When Sb2Te3 (R-3m) is measured, the formation enthalpy is -0.117 eV/atom (rhombohedral, 298 K). rev-vdW-DF2 predicts that rhombohedral antimony tritelluride has an E_form of -0.1 eV atom⁻¹.
r2SCAN gives AlCu5 in C2/m an E_form of -0.1 eV atom⁻¹.
HSE06 gives Li3ClF6 in Cm an E_form of -2.0 eV atom⁻¹.
r2SCAN gives W2Ba3O9 in Cm an E_form of -2.9 eV atom⁻¹.
When LaNi4Cu (P6/mmm) is measured, the formation enthalpy is -34.2 kcal/mol, or -0.247 eV/atom (298 K, aluminum solution calorimetry). r2SCAN predicts that LaNi4Cu in P-6m2 has an E_form of -0.2 eV atom⁻¹.
Experiment gives CdTe (F-43m) a formation enthalpy of -101 kJ/mol (metal solution calorimetry). r2SCAN predicts that hexagonal cadmium(II) telluride has an E_form of -0.6 eV atom⁻¹.
r2SCAN+rVV10 predicts that SnSrSb2 in P4/mmm has an E_form of -0.5 eV atom⁻¹.
r2SCAN predicts that SnCdSr in P-62m has an E_form of -0.6 eV atom⁻¹.